Calculated properties

| formula | symmetry | case | measured | theory | volume per atom [Å3/atom] |
|---|---|---|---|---|---|
| trigonal GeGaAsTe | No. 156 | - | - | rev-vdW-DF2 | 27 |
| orthorhombic YCu₃Al₂ | No. 65 | - | - | DFT-r2SCAN | 16 |
| tetragonal PdPtAgGa | No. 139 | - | - | SevenNet-0 (machine-learned potential) | 16 |
| orthorhombic ordered Na₁.₇₅Li₀.₂₅O | No. 44 | - | - | MACE-MPA-0+D3(BJ) (machine-learned potential) | 15 |
| LiMg3Sc4Pt4 | P-1 | - | - | DFT-r2SCAN | 18 |
| rhombohedral VPbO₂ | No. 166 | uniaxial strain ∥ [112̄0]: -2% | - | BEEF-vdW | 15 |
| hexagonal Cd₂MgS₃ | No. 186 | - | - | PET-OMat-S (machine-learned potential) | 25 |
| tetragonal YRh₂PtB | No. 123 | - | - | AM05 | 15 |
| tetragonal Zn₃SnTe₄ | No. 121 | - | - | DFT (LDA) | 30 |
| tetragonal GaVO₄ | No. 82 | external pressure of 6 GPa | - | PET-MAD-S 1.6 (machine-learned potential) | 13 |
| Y4PSb3 | Cmmm | - | - | DFT (LDA) | 26 |
| tetragonal ordered LaY₂Sn₀.₅Si₀.₅C | No. 139 | - | - | vdW-DF3-opt1 | 24 |
| SrHfCu4Al2 | P-6m2 | - | - | DFT-PBEsol | 17 |
| orthorhombic ordered Hg₀.₂₅Cd₀.₇₅S₀.₂₅Te₀.₇₅ | No. 38 | - | - | DFT-HSE06 | 33 |
| rhombohedral YCd₂NbO₆ | No. 146 | - | - | DFT-PBEsol | 13 |
| LiTaIrIn | F-43m | - | - | vdW-DF-cx | 16 |
| hexagonal SrCuGe | No. 194 | +0.8% equibiaxial strain in (112̄0) | - | DFT-HSE06 | 24 |
| monoclinic InScGaB₂N₅ | No. 8 | - | - | DFT-r2SCAN | 10 |
| P4O2S2TeSe | Cm | - | - | HSE06+D3(BJ) | 18 |
| triclinic CuInSnTe₃Se | No. 1 | - | - | PBE0-1/3 | 31 |
| tetragonal LaSc₄ | No. 139 | - | - | DFT-PBEsol | 26 |
| Ta2Mo2CN | P-3m1 | - | - | DFT-HSE06 | 13 |
| bcc Mo | - | - | volume = 15.59 Å³/atom (diffraction) | DFT-PBEsol | 15 |
| monoclinic Ta₆O | No. 12 | external pressure of 20 GPa | - | DFT-HSE06 | 15 |
| BAl3N2As2 | P3m1 | - | - | DFT-r2SCAN | 15 |
| trigonal Bi₂O₂S | No. 164 | - | - | DFT-PBEsol | 18 |
| tetragonal CuCd₂AlS₄ | No. 82 | - | - | DFT-r2SCAN | 22 |
| hexagonal Al₃NP₂ | No. 186 | external pressure of 2.5 GPa | - | DFT-HSE06 | 16 |
| trigonal ordered MgS₀.₅Te₀.₅ | No. 156 | uniaxial strain ∥ [0001]: -1% | - | sX-LDA | 26 |
| tetragonal Mg₃Pt₂Au | No. 123 | - | - | DFT-r2SCAN | 16 |
| tetragonal BaPdGe₃ | No. 107 | external pressure of 0.5 GPa | - | DFT-PBEsol | 21 |
| chalcopyrite ZnSnP₂ | - | - | - | PET-OMat-S+D3(BJ) (machine-learned potential) | 22 |